DFT results

Al5BP6 in P3m1 was studied in PBEsol, where its m_h* (harmonic average over directions) equals 0.401 m0. Within r2SCAN, BaCu2O2 in I41/amd (-4.5% biaxial strain in the (100) plane) is found to have a m_h* (harmonic average over directions) of 0.799 m0, a strain energy of 36.34 meV per atom and a direction-averaged in-plane stress σ_ip (positive for tension) of -8.217 GPa. LiInO2 in I41/amd (+3% biaxial strain in the (001) plane, other dimensions held) was studied in PBEsol+D3(BJ), where its electron effective mass equals 0.29 m0. MnFePd3Ni3 in P-4m2 (uniaxial strain ε = +1% along [110]) was studied in PBE, where its atomic volume equals 13 Å^3/atom. K4CdP2 in R-3m (uniaxial strain ε = +2% along [0001]) was studied in HSE06@PBE, where its computed E_g^dir equals 1.701 eV. lead(II) fluoride in Fm-3m was studied in PBE, where its computed electronic band gap equals 4.3 eV. When PbF2 (Fm-3m) is measured, the band gap is 5.0 eV (CaF2 type, approximate). Li4TiV3O10 in P-4m2 was studied in PBE+U, where its unit-cell edge length a equals 6.720 Å and its unit-cell edge length c equals 4.565 Å. Within PBEsol, RbLi2Sb in Fm-3m is found to have a single-crystal elastic constant C44 of 7.85 GPa and a Voigt-Reuss-Hill Poisson ratio ν_VRH of 0.288. scandium thiophosphate in I-4 was studied in optB88-vdW, where its atomic volume equals 23 Å^3/atom. TiNbAlC in P-3m1 was studied in revPBE, where its computed electronic band gap equals 0.0 eV. TiMo in Pm-3m was studied in PBEsol, where its ΔE_f equals 0.0 eV/atom. TiVO4 in Pnc2 (-2% uniaxial strain along [001]) was studied in r2SCAN (remark: doubtful: the run may have ended in a false, metastable or unconverged electronic or spin state), where its strain averaged over the two transverse directions equals 0.865 %. IrCo2Ni in P-6m2 was studied in r2SCAN, where its computed electronic band gap equals 0.0 eV. Within LDA, hafnium tetrachloride in P2/c (uniaxial strain ε = +1% along [001]) (remark: doubtful: the differences between the cells may be largely numerical noise or rounding) is found to have a m_h* (harmonic average over directions) of 1.605 m0. Al3As2Sb in Imm2 was studied in PBE (remark: doubtful: it includes the strain energy of another functional's geometry), where its ΔE_f equals -0.4 eV/atom. Within r2SCAN, ordered Hg0.5Cd0.5Se in P6_3mc (remark: doubtful: it includes the strain energy of another functional's geometry) is found to have a ΔE_f of -0.5 eV/atom. Within LAK, AgCuSn2 in Pmm2 (remark: doubtful: it includes the strain energy of another functional's geometry) is found to have a ΔE_f of 0.4 eV/atom. Within LDA (VWN), HfNb2CrC4 in R3m is found to have a magnetic moment of 0.2 Bohr magnetons per atom. TiNb2MoN4 in P3m1 (ε_biax = +0.5% in the (11-20) plane) was studied in PET-MAD-S 1.6 (machine-learned potential), where its atomic volume equals 10 Å^3/atom. Mn3Se2Te in P3m1 was studied in PBEsol, where its volumetric mass density equals 5.483 g/cc, its mean nearest-neighbour distance equals 2.436 Å, its unit-cell edge length a equals 3.931 Å, its unit-cell edge length c equals 20.38 Å and its mean radius of the first coordination shell around the manganese site equals 2.491 Å. Li3Ru3PdO8 in R-3m was studied in r2SCAN, where its volumetric mass density equals 6.144 g/cc, its mean nearest-neighbour distance equals 2.062 Å, its unit-cell edge length a equals 6.014 Å, its unit-cell edge length c equals 14.46 Å and its ⟨d⟩ from the Ru site to its 6 NNs equals 2.073 Å. A nanosheet of ordered Hf0.5Ti0.5SeTe was studied in AM05 (remark: doubtful), where its E_vac − E_F equals 4.9 eV. A nanosheet of MoSeTe (ε_biax = +3% in plane) was studied in HSE06@PBE (remark: doubtful), where its ionization potential equals 5.6 eV. Si4C3Ge in Pm (ε_biax = -2% in the (001) plane) was studied in PBEsol, where its atomic volume equals 12 Å^3/atom. Within PET-OMat-S (machine-learned potential), In3Ga2Al2As7 in R3m ((0001) biaxial strain, ε_∥ = +1%, ε_⊥ = 0) is found to have a strain energy of 2.092 meV per atom and a direction-averaged in-plane stress σ_ip (positive for tension) of 1.269 GPa. Within PBEsol, Mn3NiCu2Al6 in P2/m (under an applied pressure of 6 GPa) is found to have a near-Fermi-level density of states (DOS, window half-width ≈ 0.4 eV) of 0.468 states/eV per atom, a spin polarisation in the vicinity of the Fermi level of -21.79 % and a maximum spin magnetic moment on a single atom of 1.999 μB. Within PBEsol, W3MoSi8 in C2/m (-0.75% uniaxial strain along [010]) is found to have a unit-cell edge length a of 12.41 Å, a unit cell dimension b of 3.176 Å, a unit-cell edge length c of 8.459 Å, a volumetric mass density of 9.076 g/cc, a mean nearest-neighbour distance of 2.592 Å and a min. Si–1NN distance of 2.584 Å. Within PBE, Ba2ZrSnO6 in P4/mmm ((001) biaxial strain, ε_∥ = +2.4%, ε_⊥ = 0) is found to have a computed E_g^dir of 1.998 eV. Measurements on unstrained BaZr0.5Sn0.5O3 (alloy, Pm-3m) find a band gap of 4.2 eV (UV-vis diffuse reflectance at room temperature). Within PET-MAD-S 1.6 (machine-learned potential), Na2Ni2CS in P4mm (-1% biaxial strain in the (001) plane) (remark: doubtful: it relaxed to a cell whose proportions differ from the given one's by over 8%) is found to have a strain energy of 0.901 meV per atom and a direction-averaged in-plane stress σ_ip (positive for tension) of -1.010 GPa. Within BLYP, gallium orthophosphate in I-4 (remark: doubtful: it includes the strain energy of another functional's geometry) is found to have a ΔE_f of -2.1 eV/atom. When GaPO4 (trigonal, P3121) is measured, the formation enthalpy is -1413 kJ/mol. Within r2SCAN, Ba2FeTaO6 in P4/mmm (-3% uniaxial strain along [110]) (remark: not the ground state) is found to have an atomic volume of 13 Å^3/atom. Within RPBE, rhombohedral BTO is found to have an atomic volume of 14 Å^3/atom. Experiment gives it a volume of 12.84 Å³/atom (diffraction).